Relaxed structures from a DFT study of Fe on Zr's site in Pb2ZrTiO6 (R3m)

They can include metastable forms and reference structures, such as a clean host or a free molecule. Learned potentials proposed many of the starting structures, and made any amorphous part.

A periodic cell (1 Fe, 36 O, 12 Pb, 6 Ti and 5 Zr atoms, charge -2, net moment 4 μB), relaxed in DD-RSH-CAM with forces of up to 0.17 eV/Å left:
60
Lattice="5.7339 -6.621 -4.7477 -2.867 8.2762 -4.7477 5.7339 6.621 4.7477" pbc="T T T"
O 4.187 2.373 -7.581
Pb 3.165 4.86 -7.189
Ti 2.848 1.656 -6.232
O 5.693 -1.708 -5.253
O 4.285 0.832 -5.316
O 2.866 3.305 -5.312
O 4.331 5.741 -5.335
O 7.143 5.734 -5.345
O 1.442 5.828 -5.292
Pb 2.927 -1.617 -4.701
Pb 5.723 3.383 -4.71
Pb 2.766 8.296 -4.709
Zr 5.775 -0.003 -3.874
Zr 2.821 4.955 -3.862
Zr 8.614 5.048 -3.911
O 7.241 -0.934 -2.863
O 4.209 -0.788 -2.885
O 5.727 1.755 -2.889
O 1.309 4.084 -2.874
O 4.406 4.128 -2.899
O 7.124 4.054 -2.924
O 2.923 6.7 -2.889
O 8.577 6.708 -2.856
O 4.234 9.065 -2.882
O 7.245 9.078 -2.875
O 1.553 8.984 -2.848
Pb -0.036 7.036 -2.485
Pb 2.5 11.388 -2.491
Pb 8.66 1.902 -2.439
Pb 5.675 6.619 -2.393
Pb 2.903 1.498 -2.328
Ti 2.874 -1.736 -1.477
Ti 8.596 -1.585 -1.474
Ti 5.74 3.298 -1.498
Ti 0.021 3.369 -1.486
Ti 2.863 8.269 -1.49
O 2.884 -0.024 -0.571
O 1.329 2.46 -0.593
O 4.385 2.5 -0.588
O 7.193 2.509 -0.595
O 10.01 2.465 -0.602
O 5.731 4.973 -0.601
O 1.437 7.443 -0.574
O 4.309 7.452 -0.595
O 7.164 7.455 -0.573
O 2.863 9.903 -0.593
O 8.601 -0.054 -0.529
O 4.369 12.414 -0.509
Pb 0.11 0.182 0.028
Pb 5.697 9.883 0.03
Pb 2.873 4.805 0.058
Fe 2.863 1.644 0.795
Zr 8.601 1.677 0.894
Zr 5.73 6.581 0.895
O 2.873 3.357 1.845
O 5.691 8.344 1.828
O 4.297 10.616 1.847
O 8.633 3.443 1.868
O 4.215 5.678 1.866
O 7.268 5.791 1.878

A periodic cell (1 Fe, 36 O, 12 Pb, 6 Ti and 5 Zr atoms, charge -3, net moment 3 μB), relaxed in DD-RSH-CAM with forces of up to 0.17 eV/Å left:
60
Lattice="5.7339 -6.621 -4.7477 -2.867 8.2762 -4.7477 5.7339 6.621 4.7477" pbc="T T T"
O 4.24 2.315 -7.579
Pb 2.953 4.974 -7.099
Ti 2.809 1.657 -6.234
O 5.665 -1.714 -5.259
O 4.301 0.834 -5.317
O 2.901 3.308 -5.309
O 4.389 5.727 -5.326
O 7.174 5.742 -5.342
O 1.611 5.835 -5.28
Pb 2.613 8.225 -4.756
Pb 2.886 -1.669 -4.708
Pb 5.683 3.363 -4.727
Zr 5.759 -0.005 -3.897
Zr 8.595 5.065 -3.893
Zr 2.788 4.924 -3.842
O 7.228 -0.948 -2.867
O 4.22 -0.824 -2.879
O 5.704 1.737 -2.888
O 7.129 4.017 -2.934
O 1.297 4.076 -2.859
O 4.439 4.142 -2.906
O 2.995 6.675 -2.87
O 7.3 9.079 -2.891
O 8.618 6.693 -2.805
O 1.587 8.96 -2.818
O 4.288 9.029 -2.841
Pb 8.645 1.865 -2.45
Pb 5.499 6.624 -2.457
Pb -0.146 7.034 -2.505
Pb 2.606 11.476 -2.444
Pb 2.92 1.534 -2.252
Ti 2.823 -1.713 -1.551
Ti 8.597 -1.622 -1.489
Ti 5.758 3.314 -1.507
Ti -0.002 3.369 -1.488
Ti 2.824 8.279 -1.497
O 8.624 -0.056 -0.562
O 10.017 2.442 -0.632
O 1.316 2.454 -0.595
O 4.385 2.55 -0.599
O 7.206 2.511 -0.608
O 5.753 4.974 -0.616
O 1.45 7.442 -0.553
O 4.319 7.442 -0.598
O 7.173 7.492 -0.556
O 2.889 9.894 -0.586
O 2.971 0.083 -0.492
O 4.32 12.363 -0.5
Pb 0.171 0.252 0.017
Pb 5.611 9.905 0.014
Pb 2.886 4.8 0.081
Zr 8.589 1.614 0.862
Fe 2.885 1.683 0.862
Zr 5.728 6.613 0.857
O 8.666 3.376 1.795
O 4.227 5.698 1.844
O 7.241 5.789 1.843
O 5.664 8.36 1.813
O 4.293 10.616 1.848
O 2.972 3.396 1.867

A periodic cell (1 Fe, 36 O, 12 Pb, 6 Ti and 5 Zr atoms, charge -4), relaxed in DD-RSH-CAM:
60
Lattice="5.7339 -6.621 -4.7477 -2.867 8.2762 -4.7477 5.7339 6.621 4.7477" pbc="T T T"
O 4.136 2.973 -7.026
Ti 2.885 1.854 -6.197
O 4.235 0.841 -5.378
O 4.28 5.734 -5.342
O 7.065 5.759 -5.317
O 1.419 5.853 -5.277
O 5.632 -1.783 -5.203
O -1.343 5.947 -5.178
O 2.582 3.232 -5.038
Pb 3.147 -1.778 -4.852
Pb -2.586 8.074 -4.859
Pb 5.703 3.37 -4.797
Pb 0.12 3.134 -4.75
Zr 5.804 0.027 -3.966
Zr 8.658 4.877 -3.985
Zr 2.811 5.003 -3.835
Fe -0.427 9.364 -3.84
O 4.214 -0.854 -2.978
O 7.192 -0.846 -2.871
O 5.639 1.752 -2.891
O 7.066 4.128 -2.925
O 4.363 4.172 -2.94
O 8.502 6.63 -2.888
O 2.811 6.77 -2.874
O 1.422 9.082 -2.933
O 4.164 9.135 -2.866
O 1.319 4.059 -2.765
Pb -0.299 6.836 -2.758
O 7.201 9.032 -2.8
Pb 2.376 11.145 -2.681
Pb 6.105 -3.259 -2.631
Pb 6.045 6.612 -2.452
Pb 8.848 1.554 -2.444
Pb 3.083 1.65 -2.302
Ti 2.947 -1.729 -1.608
Ti 8.595 -1.653 -1.476
Ti 0.07 3.291 -1.467
Ti 5.851 3.329 -1.534
Ti 2.879 8.166 -1.503
O 3.17 0.042 -0.734
O 8.563 0.006 -0.569
O 7.158 2.533 -0.564
O 9.942 2.503 -0.591
O 4.385 2.674 -0.64
O 5.766 5.009 -0.601
O 2.763 9.949 -0.646
O 1.283 2.385 -0.473
O 1.428 7.51 -0.543
O 4.231 7.501 -0.539
O 7.061 7.492 -0.55
Pb 5.471 0.041 -0.039
Pb 3.008 4.738 0.002
Zr 8.6 1.603 0.886
Zr 5.831 6.525 0.896
O 4.177 5.802 1.838
O 8.64 3.425 1.858
O 2.843 3.537 1.884
O 5.645 8.336 1.859
O 4.289 10.634 1.876
O 7.257 5.783 1.974

A periodic cell (1 Fe, 36 O, 12 Pb, 6 Ti and 5 Zr atoms, charge -4, net moment 4 μB), relaxed in DD-RSH-CAM with forces of up to 0.11 eV/Å left:
60
Lattice="5.7339 -6.621 -4.7477 -2.867 8.2762 -4.7477 5.7339 6.621 4.7477" pbc="T T T"
O 4.074 3.006 -7.029
Ti 2.839 1.839 -6.168
O 4.24 0.867 -5.37
O 4.297 5.703 -5.356
O 7.079 5.732 -5.324
O 1.468 5.812 -5.338
O 5.606 -1.766 -5.221
O -1.332 5.941 -5.17
O 2.556 3.206 -5.01
Pb 3.088 -1.756 -4.827
Pb 5.642 3.387 -4.796
Pb -2.451 8.177 -4.81
Zr 5.802 0.018 -3.99
Zr 8.618 4.895 -3.936
Zr 2.764 4.993 -3.818
O 4.218 -0.852 -3
O 7.174 -0.891 -2.888
O 5.622 1.734 -2.882
O 4.329 4.135 -2.945
O 7.041 4.102 -2.904
O 2.839 6.777 -2.883
O 1.555 9.148 -2.91
O 4.209 9.124 -2.888
O 1.279 4.089 -2.791
O 8.488 6.606 -2.846
Pb -0.318 6.939 -2.78
O 7.205 9.017 -2.791
Pb 2.581 11.193 -2.605
Pb 5.946 -3.201 -2.529
Pb 8.862 1.511 -2.461
Pb 6.003 6.596 -2.437
Pb 3.057 1.6 -2.342
Ti 2.924 -1.728 -1.592
Ti 8.616 -1.686 -1.5
Ti 0.04 3.327 -1.485
Ti 5.815 3.277 -1.531
Ti 2.881 8.185 -1.504
O 3.104 -0.044 -0.736
O 8.556 -0.042 -0.592
O 7.114 2.494 -0.557
O 9.951 2.487 -0.604
O 4.329 2.591 -0.626
O 5.704 4.968 -0.6
O 7.072 7.44 -0.551
O 4.262 7.498 -0.556
O 2.857 9.961 -0.636
O 1.337 2.467 -0.548
O 1.455 7.548 -0.529
Pb 5.541 0.055 -0.022
Pb 2.991 4.685 -0.02
Pb 5.763 9.769 0.002
Zr 8.643 1.588 0.858
Zr 5.805 6.508 0.885
Fe 2.6 1.496 1.016
O 8.651 3.395 1.831
O 2.888 3.462 1.844
O 4.156 5.784 1.836
O 5.635 8.323 1.834
O 7.264 5.736 1.919
O 4.294 10.626 1.862

A periodic cell (1 Fe, 36 O, 12 Pb, 6 Ti and 5 Zr atoms, charge -4, net moment 4 μB), relaxed in DD-RSH-CAM with forces of up to 0.13 eV/Å left:
60
Lattice="5.7339 -6.621 -4.7477 -2.867 8.2762 -4.7477 5.7339 6.621 4.7477" pbc="T T T"
O 4.203 2.396 -7.599
Pb 3.174 4.801 -7.157
Ti 2.805 1.623 -6.279
O 4.416 0.803 -5.279
O 2.977 3.409 -5.275
O 4.353 5.785 -5.335
O 7.148 5.768 -5.345
O 1.457 5.86 -5.28
O 5.743 -1.742 -5.232
Pb 5.81 -6.499 -4.682
Pb 2.879 -1.553 -4.692
Pb 5.653 3.323 -4.706
Pb 2.73 8.272 -4.703
Zr 5.755 0.007 -3.882
Zr 2.787 4.924 -3.877
Zr 8.601 5.004 -3.95
O 7.269 -0.916 -2.86
O 4.214 -0.812 -2.882
O 5.763 1.766 -2.878
O 7.159 4.036 -2.91
O 4.444 4.148 -2.883
O 3.008 6.685 -2.927
O 8.64 6.696 -2.915
O 1.518 9.045 -2.887
O 4.242 9.082 -2.901
O 7.226 9.119 -2.912
O 1.325 4.082 -2.849
Pb -0.098 7.051 -2.451
Pb 2.485 11.306 -2.486
Pb 8.573 1.912 -2.434
Pb 5.595 6.603 -2.383
Pb 2.745 1.476 -2.349
Ti 2.877 -1.73 -1.477
Ti 8.592 -1.568 -1.469
Ti 5.696 3.299 -1.497
Ti 0.002 3.366 -1.487
Ti 2.847 8.222 -1.541
O 2.884 -0.008 -0.601
O 1.341 2.442 -0.619
O 4.378 2.508 -0.587
O 7.191 2.501 -0.61
O 10.001 2.479 -0.62
O 5.759 4.947 -0.579
O 2.939 10.015 -0.577
O 8.604 -0.018 -0.542
O 1.449 7.396 -0.538
O 7.199 7.375 -0.506
O 4.455 7.458 -0.547
O 4.395 12.446 -0.502
Pb 5.584 9.812 0.003
Pb 2.809 4.84 0.088
Fe 2.85 1.66 0.764
Zr 8.585 1.704 0.868
Zr 5.704 6.577 0.885
O 5.756 8.338 1.844
O 4.334 10.608 1.843
O 2.846 3.37 1.853
O 8.605 3.455 1.867
O 4.207 5.683 1.87
O 7.3 5.814 1.888

A periodic cell (36 O, 12 Pb, 6 Ti and 6 Zr atoms), relaxed in HSE06:
60
Lattice="5.7339 -6.621 -4.7477 -2.867 8.2762 -4.7477 5.7339 6.621 4.7477" pbc="T T T"
O 4.244 2.415 -7.632
Ti 2.814 1.653 -6.227
O 5.689 -1.67 -5.319
O 4.297 0.836 -5.326
O 2.88 3.313 -5.318
O 1.45 5.825 -5.325
O 4.324 5.776 -5.316
O 7.168 5.783 -5.324
Pb 5.665 3.36 -4.758
Pb 2.862 8.265 -4.75
Pb 5.72 -6.561 -4.744
Pb 2.896 -1.633 -4.746
Zr 5.746 0.02 -3.864
Zr 2.811 4.949 -3.866
Zr 8.561 5.001 -3.868
O 7.231 -0.914 -2.861
O 4.207 -0.849 -2.89
O 5.682 1.754 -2.87
O 7.093 4.049 -2.875
O 1.317 4.088 -2.859
O 4.381 4.12 -2.884
O 2.944 6.711 -2.886
O 8.633 6.719 -2.858
O 1.518 9.024 -2.876
O 4.231 9.052 -2.864
O 7.264 9.065 -2.871
Pb 5.735 -3.274 -2.414
Pb 2.909 1.612 -2.422
Pb 8.643 1.823 -2.434
Pb 5.551 6.617 -2.444
Pb -0.098 6.699 -2.415
Ti 2.848 -1.669 -1.49
Ti 8.581 -1.612 -1.48
Ti 0.02 3.328 -1.483
Ti 5.734 3.314 -1.482
Ti 2.834 8.298 -1.486
O 2.876 -0.002 -0.596
O 1.407 2.476 -0.559
O 4.306 2.484 -0.578
O 7.16 2.498 -0.565
O 10.038 2.464 -0.574
O 5.7 4.962 -0.579
O 1.444 7.434 -0.573
O 4.295 7.461 -0.569
O 2.873 9.92 -0.575
O 4.33 12.403 -0.553
O 8.595 -0.029 -0.536
O 7.194 7.461 -0.533
Pb 2.874 4.97 0.015
Pb 5.652 9.913 0
Zr 2.869 1.655 0.874
Zr 8.59 1.667 0.891
Zr 5.731 6.617 0.883
O 2.9 3.389 1.863
O 8.638 3.417 1.879
O 4.221 5.721 1.875
O 7.235 5.723 1.886
O 5.712 8.364 1.867
O 4.319 10.653 1.868
Pb 5.672 3.36 2.33

A periodic cell (36 O, 12 Pb, 6 Ti and 6 Zr atoms), relaxed in DD-RSH-CAM with forces of up to 0.12 eV/Å left:
60
Lattice="5.7339 -6.621 -4.7477 -2.867 8.2762 -4.7477 5.7339 6.621 4.7477" pbc="T T T"
O 4.21 2.431 -7.627
Pb 2.764 4.877 -7.152
Ti 2.872 1.624 -6.228
O 5.727 -1.659 -5.321
O 4.282 0.836 -5.319
O 2.852 3.312 -5.331
O 1.414 5.794 -5.331
O 4.317 5.808 -5.302
O 7.158 5.793 -5.335
Pb 2.9 -1.665 -4.726
Pb -0.007 3.31 -4.727
Pb 5.756 3.315 -4.726
Pb 2.828 8.244 -4.72
Pb 8.557 8.302 -4.726
Zr 2.865 4.947 -3.865
Zr 8.606 4.983 -3.866
Zr 5.762 -0.007 -3.848
O 4.215 -0.851 -2.886
O 7.275 -0.87 -2.868
O 5.712 1.765 -2.882
O 1.327 4.096 -2.883
O 4.39 4.115 -2.877
O 7.079 4.101 -2.89
O 2.836 6.71 -2.888
O 8.55 6.733 -2.877
O 1.492 9.037 -2.887
O 4.201 9.04 -2.868
O 7.258 9.114 -2.887
Pb 2.899 1.615 -2.391
Pb 8.667 1.713 -2.395
Pb 5.727 6.539 -2.395
Pb 0.073 6.647 -2.377
Ti 2.85 -1.663 -1.491
Ti 8.557 -1.643 -1.474
Ti 0.02 3.319 -1.486
Ti 5.739 3.287 -1.49
Ti 2.887 8.293 -1.481
O 2.879 -0.005 -0.596
O 8.619 0.001 -0.573
O 1.417 2.487 -0.576
O 4.314 2.488 -0.584
O 7.167 2.497 -0.586
O 10.043 2.49 -0.589
O 5.733 4.967 -0.596
O 4.277 7.45 -0.572
O 1.424 7.452 -0.586
O 7.174 7.457 -0.578
O 2.838 9.921 -0.578
O 4.308 12.416 -0.577
Pb 2.898 4.973 0.033
Zr 8.562 1.641 0.892
Zr 2.849 1.653 0.891
Zr 5.75 6.624 0.882
O 2.898 3.405 1.867
O 8.648 3.412 1.854
O 4.248 5.725 1.86
O 7.258 5.736 1.863
O 5.726 8.374 1.866
O 4.355 10.684 1.861
Pb 5.642 3.373 2.357

A periodic cell (1 Fe, 36 O, 12 Pb, 6 Ti and 5 Zr atoms, charge +2, net moment 8 μB), relaxed in HSE06 with forces of up to 0.12 eV/Å left:
60
Lattice="5.7339 -6.621 -4.7477 -2.867 8.2762 -4.7477 5.7339 6.621 4.7477" pbc="T T T"
O 4.406 2.391 -7.651
Ti 2.81 1.573 -6.19
O 7.121 5.738 -5.369
O 5.738 -1.642 -5.339
O 4.243 0.807 -5.285
O 2.904 3.31 -5.35
O 1.427 5.808 -5.335
O 4.285 5.908 -5.249
Pb 2.92 -1.681 -4.767
Pb 5.763 3.286 -4.82
Pb 2.811 8.124 -4.817
Zr 5.775 -0.008 -3.869
Zr 2.866 4.931 -3.888
Zr 8.586 4.997 -3.884
O 7.291 -0.926 -2.886
O 4.229 -0.846 -2.867
O 5.695 1.757 -2.869
O 1.313 4.105 -2.886
O 7.076 4.119 -2.868
O 2.755 6.732 -2.891
O 8.579 6.782 -2.898
O 4.128 9.066 -2.858
O 1.423 9.241 -2.894
O 7.317 9.16 -2.897
O 4.377 4.139 -2.844
Pb 2.948 1.576 -2.509
Pb 5.711 6.395 -2.462
Pb 5.536 -3.382 -2.448
Pb 8.645 1.848 -2.44
Pb 0.058 6.53 -2.399
Ti 2.837 -1.638 -1.488
Ti 8.547 -1.579 -1.458
Ti 0.038 3.279 -1.469
Ti 5.721 3.255 -1.471
Ti 2.934 8.262 -1.45
O 2.885 0.005 -0.573
O 7.172 2.497 -0.565
O 10.044 2.503 -0.561
O 5.707 4.955 -0.577
O 1.38 7.498 -0.619
O 4.293 12.403 -0.589
O 8.66 0 -0.537
O 1.424 2.481 -0.538
O 4.292 2.48 -0.544
O 4.234 7.39 -0.526
O 7.16 7.451 -0.534
O 2.864 9.899 -0.529
Pb 2.934 4.961 -0.057
Pb 11.367 0.065 -0.048
Pb 5.703 9.935 0.022
Fe 2.855 1.647 0.571
Zr 8.536 1.63 0.91
Zr 5.73 6.59 0.904
O 2.716 3.239 1.868
O 8.655 3.4 1.877
O 4.244 5.607 1.86
O 7.252 5.719 1.886
O 5.706 8.353 1.893
O 4.332 10.702 1.878
Pb 5.734 3.369 2.343

A periodic cell (1 Fe, 36 O, 12 Pb, 6 Ti and 5 Zr atoms, charge +1, net moment 7 μB), relaxed in HSE06:
60
Lattice="5.7339 -6.621 -4.7477 -2.867 8.2762 -4.7477 5.7339 6.621 4.7477" pbc="T T T"
O 4.415 2.34 -7.705
O 1.619 2.526 -7.615
Pb 2.828 4.886 -7.16
Ti 2.788 1.616 -6.206
O 7.121 5.719 -5.365
O 5.673 -1.676 -5.274
O 4.282 0.838 -5.327
O 2.937 3.328 -5.325
O 1.455 5.819 -5.331
O 4.294 5.884 -5.271
Pb 3.008 -1.684 -4.774
Pb 5.656 3.308 -4.808
Pb 2.906 8.147 -4.819
Zr 5.838 -0.016 -3.904
Zr 2.789 4.946 -3.857
Zr 8.539 4.982 -3.876
O 7.284 -0.928 -2.875
O 4.229 -0.801 -2.899
O 5.616 1.754 -2.863
O 7.047 4.103 -2.855
O 4.362 4.184 -2.865
O 8.605 6.73 -2.857
O 2.865 6.753 -2.896
O 4.149 9.105 -2.867
O 1.426 9.226 -2.868
O 1.307 4.053 -2.842
Pb 3.102 1.543 -2.471
Pb 8.808 1.818 -2.459
Pb 5.602 6.378 -2.483
Pb -0.182 6.799 -2.491
Ti 2.866 -1.65 -1.494
Ti 8.576 -1.57 -1.456
Ti 5.765 3.236 -1.458
Ti 2.928 8.265 -1.451
Ti 0.072 3.336 -1.445
O 2.911 0.004 -0.598
O 10.003 2.502 -0.558
O 5.655 4.962 -0.573
O 1.382 7.539 -0.627
O 4.319 12.422 -0.557
O 8.607 -0.009 -0.516
O 1.376 2.482 -0.475
O 4.267 2.509 -0.544
O 7.138 2.499 -0.52
O 4.249 7.413 -0.531
O 7.181 7.483 -0.509
O 2.921 9.913 -0.536
Pb 3.051 4.879 -0.064
Pb 0.094 0.092 0.007
Pb 5.642 9.924 0.037
Fe 2.796 1.609 0.677
Zr 8.6 1.639 0.911
Zr 5.774 6.59 0.905
O 2.777 3.319 1.853
O 8.671 3.407 1.883
O 4.249 5.641 1.866
O 7.243 5.689 1.899
O 5.609 8.337 1.898
O 4.298 10.675 1.878
Pb 5.793 3.356 2.349

A periodic cell (1 Fe, 36 O, 12 Pb, 6 Ti and 5 Zr atoms, net moment 6 μB), relaxed in HSE06:
60
Lattice="5.7339 -6.621 -4.7477 -2.867 8.2762 -4.7477 5.7339 6.621 4.7477" pbc="T T T"
O 4.406 2.445 -7.658
O 2.981 0.17 -7.61
O 1.631 2.495 -7.628
Ti 2.766 1.612 -6.197
O 5.681 -1.638 -5.335
O 4.299 0.842 -5.315
O 2.976 3.313 -5.342
O 1.448 5.823 -5.321
O 4.33 5.779 -5.33
O 7.154 5.755 -5.338
Pb 5.614 3.337 -4.796
Pb 2.905 -1.635 -4.7
Pb 2.89 8.266 -4.738
Zr 5.772 0.021 -3.863
Zr 2.787 4.908 -3.904
Zr 8.529 5.061 -3.868
O 7.211 -0.978 -2.859
O 4.204 -0.804 -2.874
O 5.675 1.763 -2.86
O 1.289 4.094 -2.868
O 4.387 4.167 -2.894
O 2.948 6.692 -2.891
O 4.294 9.034 -2.86
O 1.621 9.088 -2.904
O 7.102 4.077 -2.838
Pb 5.912 -3.228 -2.455
Pb 8.687 1.894 -2.457
Pb 5.432 6.521 -2.481
Pb 2.959 1.507 -2.38
Pb -0.087 6.614 -2.375
Ti 8.615 -1.568 -1.471
Ti 0.045 3.306 -1.505
Ti 5.77 3.292 -1.48
Ti 2.828 8.285 -1.484
Ti 2.849 -1.694 -1.449
O 1.334 2.461 -0.565
O 4.282 2.491 -0.568
O 10 2.489 -0.585
O 5.667 4.96 -0.563
O 1.423 7.468 -0.583
O 4.289 7.469 -0.569
O 2.909 9.925 -0.566
O 2.868 0.011 -0.533
O 8.627 -0.03 -0.531
O 7.138 2.495 -0.535
O 7.186 7.478 -0.498
O 4.343 12.405 -0.521
Pb 0.111 0.196 -0.077
Pb 2.894 4.736 -0.002
Pb 5.543 9.898 -0.037
Fe 3.087 1.604 0.818
Zr 8.652 1.671 0.922
Zr 5.699 6.585 0.886
O 2.848 3.23 1.802
O 4.288 10.678 1.836
O 8.609 3.435 1.889
O 4.192 5.647 1.869
O 7.227 5.784 1.909
O 5.607 8.352 1.878
Pb 5.59 3.222 2.295

A periodic cell (1 Fe, 36 O, 12 Pb, 6 Ti and 5 Zr atoms, charge -1, net moment 5 μB), relaxed in HSE06 with forces of up to 0.12 eV/Å left:
60
Lattice="5.7339 -6.621 -4.7477 -2.867 8.2762 -4.7477 5.7339 6.621 4.7477" pbc="T T T"
O 4.202 2.372 -7.632
Ti 2.889 1.685 -6.21
O 5.77 -1.69 -5.302
O 4.283 0.825 -5.313
O 2.837 3.304 -5.311
O 1.435 5.791 -5.315
O 4.301 5.776 -5.329
O 7.116 5.752 -5.328
Pb 5.788 3.337 -4.77
Pb 5.725 -6.556 -4.724
Pb 2.872 -1.641 -4.726
Pb 0.088 3.301 -4.712
Zr 5.753 0.009 -3.886
Zr 2.898 5.007 -3.851
Zr 8.649 4.972 -3.916
O 4.28 -0.897 -2.874
O 7.263 -0.93 -2.893
O 5.816 1.745 -2.879
O 1.379 4.074 -2.887
O 4.413 4.112 -2.864
O 7.127 4.074 -2.902
O 2.78 6.74 -2.857
O 8.495 6.7 -2.884
O 1.393 9.095 -2.944
O 4.165 9.066 -2.854
O 7.206 9.052 -2.879
Pb 0.097 6.827 -2.466
Pb 5.666 -3.226 -2.413
Pb 8.55 1.795 -2.428
Pb 5.923 6.643 -2.429
Pb 2.809 1.639 -2.319
Ti 2.81 -1.67 -1.476
Ti 8.563 -1.601 -1.465
Ti -0.009 3.318 -1.466
Ti 5.716 3.343 -1.507
Ti 2.939 8.244 -1.481
O 2.909 0 -0.566
O 8.616 -0.021 -0.551
O 4.387 2.488 -0.579
O 7.214 2.509 -0.591
O 10.069 2.476 -0.55
O 5.794 4.98 -0.577
O 1.414 7.48 -0.596
O 7.168 7.46 -0.571
O 2.785 9.918 -0.592
O 1.456 2.481 -0.543
O 4.286 7.473 -0.534
O 4.348 12.446 -0.501
Pb 5.461 0.123 -0.049
Pb 2.813 4.788 0.012
Fe 2.715 1.626 0.933
Zr 8.529 1.664 0.901
Zr 5.714 6.592 0.909
O 2.916 3.316 1.817
O 8.645 3.416 1.879
O 4.237 5.679 1.887
O 7.296 5.778 1.881
O 5.793 8.343 1.89
O 4.358 10.64 1.879
Pb 5.341 3.142 2.202

A periodic cell (1 Fe, 36 O, 12 Pb, 6 Ti and 5 Zr atoms, charge +2, net moment 2 μB), relaxed in DD-RSH-CAM with forces of up to 0.15 eV/Å left:
60
Lattice="5.7339 -6.621 -4.7477 -2.867 8.2762 -4.7477 5.7339 6.621 4.7477" pbc="T T T"
O 4.274 2.539 -7.669
Pb 2.67 4.875 -7.144
Ti 2.782 1.582 -6.193
O 1.424 5.822 -5.359
O 5.67 -1.637 -5.333
O 4.255 0.9 -5.33
O 2.792 3.312 -5.302
O 4.332 5.817 -5.294
O 7.175 5.843 -5.338
Pb 2.936 -1.695 -4.755
Pb 5.751 3.238 -4.84
Pb -0.012 3.343 -4.704
Zr 5.821 -0.046 -3.872
Zr 2.878 4.949 -3.882
Zr 8.553 4.978 -3.874
O 7.269 -0.952 -2.859
O 4.173 -0.774 -2.888
O 5.642 1.749 -2.898
O 7.034 4.113 -2.868
O 1.264 4.188 -2.869
O 2.78 6.76 -2.894
O 8.561 6.754 -2.885
O 1.354 9.058 -2.946
O 4.151 9.08 -2.86
O 7.316 9.136 -2.89
O 4.342 4.131 -2.84
Pb 3.152 1.563 -2.568
Pb 8.712 1.847 -2.422
Pb 5.725 6.41 -2.427
Pb 0.055 6.458 -2.386
Ti 2.849 -1.619 -1.484
Ti 0.061 3.246 -1.459
Ti 5.744 3.282 -1.477
Ti 8.561 -1.568 -1.447
Ti 2.933 8.236 -1.449
O 2.85 0.002 -0.583
O 4.287 2.451 -0.59
O 7.155 2.499 -0.566
O 10.03 2.493 -0.577
O 5.674 4.945 -0.577
O 1.412 7.432 -0.584
O 2.764 9.9 -0.588
O 4.305 12.379 -0.591
O 8.619 -0.005 -0.523
O 1.401 2.526 -0.489
O 4.247 7.419 -0.531
O 7.155 7.418 -0.535
Pb 2.951 4.959 -0.05
Pb 5.765 -0.04 -0.031
Pb 11.387 -0.034 -0.03
Fe 2.845 1.636 0.539
Zr 8.567 1.64 0.912
Zr 5.746 6.608 0.921
O 2.943 3.271 1.819
O 8.703 3.41 1.863
O 7.196 5.643 1.89
O 4.217 5.653 1.852
O 5.699 8.366 1.916
O 4.292 10.67 1.857
Pb 5.775 3.417 2.385

A periodic cell (1 Fe, 36 O, 12 Pb, 6 Ti and 5 Zr atoms, charge +1, net moment 3 μB), relaxed in DD-RSH-CAM with forces of up to 0.11 eV/Å left:
60
Lattice="5.7339 -6.621 -4.7477 -2.867 8.2762 -4.7477 5.7339 6.621 4.7477" pbc="T T T"
O 4.395 2.342 -7.732
Pb 2.8 4.877 -7.145
Ti 2.775 1.614 -6.204
O 7.123 5.734 -5.366
O 5.68 -1.675 -5.279
O 4.273 0.845 -5.334
O 2.916 3.328 -5.325
O 1.468 5.835 -5.334
O 4.308 5.887 -5.292
Pb 3.022 -1.683 -4.757
Pb 5.661 3.314 -4.78
Pb 2.925 8.097 -4.816
Zr 5.846 -0.019 -3.898
Zr 8.532 4.986 -3.866
Zr 2.782 4.932 -3.849
O 7.291 -0.926 -2.878
O 4.231 -0.792 -2.906
O 5.633 1.759 -2.867
O 7.047 4.106 -2.855
O 4.37 4.181 -2.884
O 2.894 6.741 -2.896
O 4.152 9.109 -2.857
O 7.333 9.148 -2.86
O 1.467 9.19 -2.91
O 1.302 4.054 -2.84
O 8.606 6.728 -2.845
Pb 3.103 1.526 -2.479
Pb 5.586 6.372 -2.462
Pb -0.215 6.827 -2.465
Pb 8.802 1.832 -2.429
Ti 2.864 -1.653 -1.502
Ti 8.586 -1.555 -1.45
Ti 5.758 3.234 -1.449
Ti 0.075 3.337 -1.443
Ti 2.934 8.262 -1.449
O 2.918 0.003 -0.613
O 4.267 2.503 -0.567
O 10.011 2.512 -0.559
O 5.646 4.961 -0.578
O 1.39 7.541 -0.634
O 2.911 9.918 -0.552
O 4.33 12.417 -0.571
O 8.601 -0.001 -0.516
O 1.379 2.477 -0.499
O 7.143 2.512 -0.526
O 4.254 7.426 -0.533
O 7.187 7.482 -0.506
Pb 3.031 4.901 -0.06
Pb 0.076 0.114 0.044
Pb 5.634 9.892 0.067
Fe 2.799 1.597 0.641
Zr 8.586 1.641 0.911
Zr 5.769 6.58 0.918
O 2.798 3.308 1.817
O 8.676 3.413 1.888
O 4.237 5.651 1.864
O 7.251 5.693 1.903
O 5.611 8.339 1.89
O 4.289 10.673 1.871
Pb 5.805 3.348 2.394
